First-principles data

| Compound | Symmetry | Case | lab value | Functional | Remark | Result |
|---|---|---|---|---|---|---|
| orthorhombic KGaH$_{2}$ | Cmcm | (001) face, 18.0 Å slab | - | HSE06 | doubtful: the gap is so narrow that the bands may be crossed or inverted | theoretical direct gap E$_{g}$,dir 0.298 eV |
| rhombohedral ZrBrCl | R3m | two-dimensional (2D) nanosheet, 1 monolayer | - | N12-SX | - | theoretical direct gap E$_{g}$,dir 2.146 eV |
| monoclinic Ge$_{2}$Si$_{5}$C | Cm | (010) face, 7.3 Å slab | - | HSE06 | - | theoretical direct gap E$_{g}$,dir 0.948 eV |
| triclinic H$_{3}$CdSI$_{3}$ | P1 | two-dimensional (2D) nanosheet, 1 monolayer | - | rVV10 | - | theoretical direct gap E$_{g}$,dir 2.594 eV |
| trigonal Zn$_{6}$Se$_{5}$Te | P31m | (10$\bar{1}$0) face, 18.1 Å slab | - | LDA | - | theoretical direct gap E$_{g}$,dir 1.337 eV |
| CdHg2Zn2S5 | R3m | (11-20) surface, 8.0 Å film | - | HSEsol+SOC | - | theoretical direct gap E$_{g}$,dir 2.237 eV |
| orthorhombic NaSr$_{3}$Sb$_{2}$H | Immm | - | - | HISS+SOC | - | theoretical direct gap E$_{g}$,dir 1.758 eV; orientationally averaged effective hole mass (harmonic average) 0.422 m₀ |
| orthorhombic MgZnO$_{2}$ | Pmc2$_{1}$ | (010) face, 16.8 Å slab | MgZnO2 (alloy, P63mc): band gap 4.5 eV (film) | WC | - | theoretical direct gap E$_{g}$,dir 1.665 eV |
| monoclinic AlNbO$_{4}$ (aluminium niobate) | C2/c | - | - | HSEsol | - | theoretical direct gap E$_{g}$,dir 4.449 eV; orientationally averaged effective hole mass (harmonic average) 1.048 m₀ |
| hexagonal PbCdSe$_{2}$ | P6$_{3}$mc | (10$\bar{1}$0) face, 11.0 Å slab | - | HSE06@PBE | - | theoretical direct gap E$_{g}$,dir 1.988 eV |
| Sc2InGa2N5 | C2/m | - | - | HSE06 | - | theoretical direct gap E$_{g}$,dir 3.248 eV |
| RhNaK2F6 | Fm-3m | - | - | r²SCAN | - | theoretical direct gap E$_{g}$,dir 2.654 eV |
| orthorhombic Li$_{4}$CuNCl$_{2}$ | Immm | (100) face, 3.6 Å slab | - | HSE06 | - | theoretical direct gap E$_{g}$,dir 2.961 eV |
| trigonal Ga$_{6}$P$_{5}$As | P31m | (10$\bar{1}$0) face, 5.8 Å slab | - | GLLB-SC | - | theoretical direct gap E$_{g}$,dir 2.483 eV |
| rhombohedral CuHfNS | R$\bar{3}$m | (11$\bar{2}$0) face, 7.2 Å slab | - | r2SCAN+D3(BJ)-ATM | - | theoretical direct gap E$_{g}$,dir 1.168 eV |
| rhombohedral InAlTe$_{2}$ | R3m | (11$\bar{2}$0) face, 6.1 Å slab | - | HSE06 | - | theoretical direct gap E$_{g}$,dir 1.037 eV |
| Na2TiO3 | - | (001) film, about 8 Å thick | - | MGGAC | - | theoretical direct gap E$_{g}$,dir 4.160 eV |
| Mg2TaN3 | - | (100) film, about 10 Å thick ({11-20} on the underlying hexagonal axes), with Zn for the outermost Mg | - | PBEsol | - | theoretical direct gap E$_{g}$,dir 2.695 eV |
| rhombohedral HgAsP | R3m | (11$\bar{2}$0) face, 10.2 Å slab | - | GW (G0W0@PBE) | - | theoretical direct gap E$_{g}$,dir 0.784 eV |
| CsAu2P | Cmcm | (110) surface, 8.7 Å film | - | BLYP | - | theoretical direct gap E$_{g}$,dir 1.023 eV |
| Rb3AuI2 | I4/mmm | (100) surface, 10.2 Å film | - | HSE06 | - | theoretical direct gap E$_{g}$,dir 3.378 eV |
| Ti2Sn3S4Se6 | Cm | sheet, 1 layer | - | HSE06+D3(BJ) | - | theoretical direct gap E$_{g}$,dir 1.314 eV |
| monoclinic MgCd$_{3}$Te$_{4}$ | Cm | (010) face, 11.5 Å slab | - | r²SCAN | - | theoretical direct gap E$_{g}$,dir 2.183 eV |
| Zn2PbSrO2S2 | P3m1, no. 156 | - | - | HSE12 | - | theoretical direct gap E$_{g}$,dir 3.711 eV |